With PBE+D3(BJ), we obtain for MoSeTe (P3m1) (-0.75% biaxial strain in the (0001) plane) a volume per atom of 21.6 Å³ per atom.

Calculations on Se (P3121) with r2SCAN+D3(BJ) (remark: doubtful: it relaxed to a cell whose proportions differ from the given one's by over 8%) yield a volume per atom of 26.8 Å³ per atom. When it is measured, the volume is 27.26 Å³/atom (diffraction).

With PET-OMAD-S+D3(BJ) (machine-learned potential), we obtain for scheelite HfGeO4 (-1.5% biaxial strain in the (001) plane) a volume per atom of 9.9 Å³ per atom. Experimentally, unstrained HfGeO4 (I41/a) has a volume of 10.34 Å³/atom (diffraction).

Calculations on Ge (Ia-3) (+3% biaxial strain in the (110) plane) with GGA-PBE yield a volume per atom of 23.2 Å³ per atom. In experiments on unstrained Ge (Fd-3m), the volume is 22.63 Å³/atom (298 K, diffraction).